Crystal & Symmetry & experimental value & Functional & Volume [Å^3/atom] \\
\hline
HfTl2Cl6 & Fm-3m & - & r²SCAN+rVV10 & 27 \\
inverse spinel Mn2NiO4 & P4122 & Mn2NiO4 (Fd-3m): volume = 10.77 Å³/atom (diffraction) & r²SCAN & 10 \\
Sn & C2/m & Sn (I41/amd): volume = 27.06 Å³/atom (298 K, diffraction) & GGA-PBE & 36 \\
NaB4CN3 & Cmcm & - & r²SCAN & 12 \\
Zn2RaLi2O4 & C2/m & - & GGA-PBEsol & 12 \\
FeSb2 & Pnnm & volume = 20.32 Å³/atom (diffraction) & GGA-PBE & 20 \\
Cr4NbHf & F-43m & - & r²SCAN & 14 \\
RuMnMg2Ge2 & P4/nmm & - & r²SCAN & 18 \\
NiCrP4 & P21212 & - & r²SCAN & 15 \\
ZrCs2As2 & Ibam & - & r²SCAN+rVV10 & 40 \\
MnCoSe3 & R3c & - & r²SCAN & 19 \\
AlMg3N3 & P2/m & - & r²SCAN & 12 \\
Sn2Sc6B3 & I4/mmm & - & r²SCAN & 19 \\
Ni2KTe2 & I4/mmm & - & LDA & 22 \\
LiKF2 & Pna21 & - & r²SCAN & 14 \\
CuNiCl3 & R-3c & - & r²SCAN & 18 \\
TlCaF3 & P4/nmm & - & HSE & 18 \\
WBa3B2O9 & Cm & - & r²SCAN & 15 \\
Ce5AsTe2F8 & R3m & - & r²SCAN+U & 19 \\
ZnPtC4N4 & P42/mcm & - & r²SCAN & 19 \\
LaB3O6 & C2 & LaB3O6 (C2/c): volume = 10.60 Å³/atom (diffraction) & HSE & 11 \\
VBaCsS4 & P21/m & - & GGA-PBE & 33 \\
NbTaOs2K4O12 & I41/amd & - & HSE06+D3 & 12 \\
NiHoO3 & Pnma & volume = 10.60 Å³/atom (diffraction) & GGA-PBE & 11 \\